{"compound": "Pb2Cr", "space_group": "P6_222", "method": "PBEsol", "remark": "not the ground state", "density of states within about 0.2 eV of the Fermi energy [states/eV per atom]": 0.626, "spin polarization near the Fermi level [%]": -3.58, "max. atomic spin moment ms [μ_B]": 4.065}
{"compound": "Al3Pt2Ru2Ti", "space_group": "P4mm", "method": "HSE06", "computed band gap [eV]": 0.00}
{"compound": "SnZnAg2S2Se2", "space_group": "Fmm2", "method": "r²SCAN+rVV10", "remark": "doubtful: the gap is so narrow that the bands may be inverted", "conduction-band effective mass [m_e]": 0.07}
{"compound": "Ti2Lu2O7", "space_group": "C2/m", "method": "AM05", "ΔHf [eV/atom]": -3.38}
{"compound": "Al5Ir", "space_group": "Pmmm", "system": "+0.8% (010) biaxial strain", "method": "HISS", "lowest optical phonon frequency at Γ (imaginary shown as negative) [1/cm]": 113.6}
{"compound": "Ti3MgN", "space_group": "Pm-3m", "method": "PBEsol", "resistivity ρ at 300 K [μΩ·cm]": 31.9}
{"compound": "MgBeGe2Sb4", "space_group": "I-4", "method": "LDA", "remark": "doubtful: it includes the strain energy of another functional's geometry", "ΔHf [eV/atom]": 0.04}
{"compound": "GaB3N4", "space_group": "P-43m", "method": "WC", "conduction-band effective mass [m_e]": 0.50}
{"compound": "ordered SrSe0.25Te0.75", "space_group": "Cmmm", "method": "WC", "mean atomic volume [Å³ per atom]": 34.6}
{"compound": "SrS2", "space_group": "I4/mcm", "method": "PBEsol+D3(BJ)", "mean atomic volume [Å³ per atom]": 22.4}
{"compound": "TaScO4", "space_group": "P2_1/c", "method": "WC", "computed minimum direct band gap [eV]": 2.550}
{"compound": "TaHf2Se3Te3", "space_group": "P3m1", "system": "-4.5% (0001) biaxial strain", "method": "optB88-vdW", "remark": "doubtful", "density of states within about 0.2 eV of the Fermi energy [states/eV per atom]": 0.452}
{"compound": "PbCdSe2", "space_group": "P3m1", "method": "mTASK", "computed band gap [eV]": 1.83}
{"compound": "half-Heusler BiCoZr", "method": "r2SCAN", "remark": "without LO-TO splitting", "highest optical phonon frequency at Γ [1/cm]": 218}
{"compound": "Sc6Mg2NO", "space_group": "Fm-3m", "method": "r2SCAN", "remark": "doubtful: the average over energy may be far from the value at the Fermi level itself, and can even change the other way", "density of states within about 0.2 eV of the Fermi energy [states/eV per atom]": 0.438}
{"compound": "K2TeBr3Cl3", "space_group": "Cm", "method": "HSE12", "computed minimum direct band gap [eV]": 3.605, "direction-averaged hole mass mh (harmonic mean) [m_e]": 2.119}
{"compound": "ordered AlAs0.5Sb0.5", "space_group": "P-4m2", "system": "+2.4% biaxial strain parallel to (001), zero out-of-plane strain", "method": "WC", "computed minimum direct band gap [eV]": 0.651}
{"compound": "AcCsS2", "space_group": "R-3m", "method": "r2SCAN", "a [Å]": 4.480, "unit cell dimension c [Å]": 24.36, "density [g/cc]": 4.989, "average nearest-neighbour interatomic distance [Å]": 3.166, "mean nearest-neighbour (NN) distance of sulfur for a coordination number of 3 [Å]": 3.024}
{"compound": "ZrHfN2O", "space_group": "I4mm", "method": "HSE06", "computed band gap [eV]": 2.85}
{"compound": "FeNO2F6", "space_group": "Cmmm", "system": "at 6 GPa", "method": "r²SCAN+D3(BJ)", "lowest optical phonon frequency at Γ (imaginary shown as negative) [1/cm]": -37.90}
{"compound": "rock-salt BaTe", "space_group": "Fm-3m", "system": "-1.5% biaxial strain in the (001) plane", "measured": "unstrained BaTe (Fm-3m): volume = 42.62 Å³/atom (diffraction)", "method": "r2SCAN", "mean atomic volume [Å³ per atom]": 42.9}
{"compound": "ordered Cd0.5Hg0.5Se", "space_group": "R3m", "method": "r2SCAN", "lowest optical phonon frequency at Γ (imaginary shown as negative) [1/cm]": 18.71}
{"compound": "cinnabar (HgS)", "space_group": "P3_221", "system": "+2% (0001) biaxial strain", "measured": "unstrained HgS (P3121): band gap = 2.1 eV (red form)", "method": "rev-vdW-DF2", "remark": "doubtful: two programs disagree under rev-vdW-DF2", "computed band gap [eV]": 1.43}
{"compound": "AgAsS", "space_group": "Pnma", "method": "r2SCAN", "remark": "doubtful: the gap is so narrow that the bands may be crossed or inverted", "computed band gap [eV]": 0.11}